crystal  symmetry  method  remark  result  measured
trigonal chromium nitride Cr2N  P-31m  AM05  -  spin magnetic moment of Cr 0.00 Bohr magnetons  -
tetragonal chromium germanide Cr5Ge3  I4/mcm  revPBE+D3  -  spin magnetic moment of Cr 0.76 Bohr magnetons  -
AlCr2C MAX phase  -  SCAN  -  spin magnetic moment of Cr 1.29 Bohr magnetons; spin magnetic moment of C 0.10 Bohr magnetons  -
spinel Cr2HgSe4  -  SCAN  -  spin magnetic moment of Cr 2.86 Bohr magnetons  ordered moment 3 μB (for Cr, 2 K, saturation magnetization per Cr ion)
orthorhombic chromium chloride CrCl2  Pnnm  optB86b-vdW  -  spin magnetic moment of Cr 3.30 Bohr magnetons  ordered moment 3.86 μB (distorted rutile, for Cr)
Cr2SiO4  Fddd  r2SCAN meta-GGA  -  spin magnetic moment of Cr 2.88 Bohr magnetons  -
AlB2-type CrB2  -  r2SCAN0  -  spin magnetic moment of Cr 2.47 Bohr magnetons  ordered moment 0.5 μB (for Cr, in a cycloidal order, by neutron scattering, on a very thin sample)
monoclinic Cr2K3P3S12  P2_1/c  vdW-DF3-opt2  it relaxed far from the starting structure  spin magnetic moment of Cr 2.61 Bohr magnetons  -
Cr  Im-3m  OFR2  -  spin magnetic moment of Cr 1.44 Bohr magnetons  ordered moment 0.62 μB (bcc, for Cr, amplitude of incommensurate spin density wave)
tetragonal chromium boride Cr5B3  I4/mcm  LAK  -  spin magnetic moment of Cr 1.90 Bohr magnetons  -
rhombohedral palladium chromium oxide PdCrO2  R-3m  r2SCAN meta-GGA  -  spin magnetic moment of Cr 2.33 Bohr magnetons  ordered moment 2.2 μB (delafossite, single crystal, for Cr, 2 K, single-crystal neutron diffraction)
tetragonal Cr5Si3  -  r2SCAN meta-GGA  -  spin magnetic moment of Cr 2.35 Bohr magnetons  -
orthorhombic Cr7C3  -  rVV10  -  spin magnetic moment of Cr 0.00 Bohr magnetons  -
CrSi  P213  HSEsol  -  spin magnetic moment of Cr 2.85 Bohr magnetons  -